Calculated properties

With GGA-PBEsol, we obtain for the (11-20) surface of AlGaMgO4 (R3m) (6.3 Å film) an E_vac − E_CBM of 3.61 eV.
With GGA-PBEsol, we obtain for NiZr₂ (#140) an average volume per atom of 17.7 Å^3/atom. Experiment gives NiZr2 (I4/mcm) a volume of 18.47 Å³/atom (diffraction).
Calculations on the (110) facet of GaAs (gallium(III) arsenide) (film 16.3 angstroms in thickness) with GGA-PBE yield a nearest-neighbor distance averaged over all atoms of 2.486 Å, an extent of the slab's atomic coordinates along the surface normal of 14.77 Å and a smallest interatomic separation of 2.466 Å.
Calculations on the (112̄0) CaFCl surface (#194) (film 3.9 angstroms in thickness) with r²SCAN yield a nearest-neighbor distance averaged over all atoms of 2.375 Å, an extent of the slab's atomic coordinates along the surface normal of 2.482 Å and a smallest interatomic separation of 2.130 Å.
With r²SCAN, we obtain for MnCoP (Pnma) (remark: doubtful: it includes the strain energy of another functional's geometry) a heat of formation of -0.65 eV/atom.
Calculations on the (110) surface of zinc-blende GaP (F-43m) (5.8 Å film) with LAK yield a theoretical minimum direct band gap of 1.269 eV. Experimentally, bulk GaP (F-43m) has a smallest direct gap of 2.8 eV.
Calculations on a free-standing 2D crystal of Bi₂SnTe₄ with GGA-PBE yield an E_vac − E_CBM of 4.39 eV.
With WC, we obtain for a free-standing 2D crystal of Ge₂SSe (#11) (thickness 1 layer) (remark: doubtful) an E_vac − E_CBM of 3.73 eV.
Calculations on the (110) beta′-ZnAu surface (film 13.5 angstroms in thickness) with GGA-PBEsol (remark: doubtful: it includes the strain energy of another functional's geometry) yield a surface energy of 1.12 J m⁻².
With mBJ, we obtain for MgCdS2 (P3m1) a theoretical maximum gap around the Fermi energy of 3.304 eV and a theoretical energy gap between occupied and unoccupied states of 3.304 eV.
With revTPSS, we obtain for the (100) facet of AlTaO₄ (aluminium tantalate) (#12) (film 11.6 angstroms in thickness) an E_vac − E_VBM of 7.65 eV.
With PET-OMat-S (machine-learned potential), we obtain for bcc elemental antimony a bulk modulus K of 62 GPa. In the lab, Sb (R-3m) shows a bulk modulus of 38.3 GPa (298 K).
With GGA-PBEsol, we obtain for the (001) AgLiF₄ surface (#14) (film 8.1 angstroms in thickness) a theoretical energy band gap of 1.15 eV.
With GGA-PBEsol, we obtain for the (010) Sr₂CN₂Cl₂ surface (#12) (film 8.5 angstroms in thickness) a surface energy of 0.44 J m⁻².
Calculations on TaS (tantalum monosulfide) (#187) with GGA-PBE yield a density of states N(E) averaged over approximately E_F ± 0.2 eV of 0.631 states/eV per atom and a mean magnitude of the group velocity on the Fermi surface of 6.261 10⁵ m/s.
Calculations on GeSi₉ (#8) with GFN1-xTB (tight binding) yield an isotropic shear modulus μ (Hill approximation) of 45.33 GPa, an aggregate Young's modulus Y (VRH) of 115.0 GPa, a Hill-averaged Poisson ratio of 0.269 and an empirical Vickers hardness estimate of 6.845 GPa.